DFT results

According to PBEsol, the Ta-Mn-Fe compound Ta3MnFe2 (P4/mmm) (remark: doubtful) has a net spin moment of 0.28 μB per atom.

At the HSE03 level, the iron magnesium germanide FeMg6Ge2 (P-62m) (remark: doubtful: the run may have ended in a false, metastable or unconverged electronic or spin state) shows a net spin moment of 0.24 μB per atom.

At the LDA level, Bi2OS2 (P4/nmm) shows an electron band mass of 0.20 mₑ.

At the rVV10 level, C12H14Cl4N4O2Pt (P-1) (at a pressure of 1.5 GPa) (remark: doubtful) shows a mh* (harmonic average over directions) of 4.228 mₑ.

At the r2SCAN+D3(BJ) level, C4H4N8O2 (P2_1/c) (at a pressure of 1.5 GPa) shows a maximum distance from C to its first-shell neighbors of 1.414 Å and a volume strain εV of -6.759 %.

At the r2SCAN level, TaNbMn2Ni4 (P4/mmm) (-0.5% uniaxial strain along [001]) shows a density of states N(E) averaged over approximately EF ± 0.2 eV of 0.665 states/eV per atom, a spin polarization around the Fermi energy of -52.81 %, a maximum site-projected spin moment of 3.062 μ_B, an elastic strain energy of 0.220 meV per atom and a σ_uniaxial (tensile > 0) of -0.986 GPa.

According to PBEsol, Na2GaBO4 (I-4) has a ΔEf of -2.10 eV/atom.

According to PBEsol+SOC, TiCo3Al2 (P4/mmm) has a calculated energy band gap of 0.00 eV.

According to r2SCAN+D3(BJ), TeSe2 (Pa-3) has a ΔEf of 0.18 eV/atom.

At the optB88-vdW level, V2Re7 (P-3m1) shows a density of states N(E) averaged over approximately EF ± 0.2 eV of 0.856 states/eV per atom.

At the HSE06 level, Cs3Cu2I (P4/mmm) (remark: doubtful: the gap is so narrow that the bands may be crossed or inverted) shows a calculated energy band gap of 0.05 eV.

According to PBEsol, the Cr-Fe-Ni compound Cr2Fe5Ni (I4/mmm) (remark: doubtful) has a volume of 10.6 Å³ per atom.

At the GFN1-xTB (tight binding) level, ordered Sn0.2Si0.8C (Cm) shows a volume of 11.6 Å³ per atom.

At the MACE-MPA-0 (machine-learned potential) level, Mg5Hf3 (I4/mmm) (remark: without LO-TO splitting) shows an ω_max(Γ) of 248 cm-1.

According to SevenNet-0 (machine-learned potential), NiTiSb2O8 (Cmmm) has a volume of 11.4 Å³ per atom.

According to PBEsol+DMFT, CrNi2Al (P4/mmm) has a calculated energy band gap of 0.00 eV.

At the PET-MAD-S 1.6 (machine-learned potential) level, HfTa3Si2Ge2 (Pm) shows a wavenumber of the lowest-lying optical phonon at the Brillouin zone centre (negative if imaginary) of 93.31 cm-1.

At the revPBE0 level, InCrBF6 (P1) (++− spin pattern) shows a maximum site-projected spin moment of 3.682 μ_B and a ΔE relative to the FM-initialised state of -0.045 meV per Cr atom.

At the r2SCAN level, the Ti-Co-Ni-Al compound Ti2Co3Ni2Al3 (P4mm) (at a pressure of 6 GPa) (remark: doubtful: the cells may be in different spin or electronic states, so their differences needn't come from the stated change) shows a net spin moment of 0.15 μB per atom.

At the rSCAN level, the titanium zirconium nitride TiZr2N (Immm) shows a density of states N(E) averaged over approximately EF ± 0.2 eV of 0.667 states/eV per atom and a mean carrier speed at the Fermi energy of 3.107 10⁵ m/s.

According to PBEsol, Ba2SeH2 (I4/mmm) (-0.8% uniaxial strain along [100]) has an elastic strain energy of 0.375 meV per atom and a σ_uniaxial (tensile > 0) of -0.578 GPa.

At the r2SCAN level, the calcium bismuth hafnium oxide CaBi2HfO6 (P-6m2) shows a calculated min. direct gap of 0.977 eV.

At the PBEsol level, the manganese gold antimonide MnAu5Sb (P4/mmm) shows a ΔEf of 0.02 eV/atom.

At the HSE06 level, TlSe-type InTe (+2.4% [001] uniaxial strain) shows a calculated energy band gap of 0.29 eV. Experimentally, unstrained InTe (I4/mcm) has a band gap of 0.22 eV (polycrystal, optical absorption).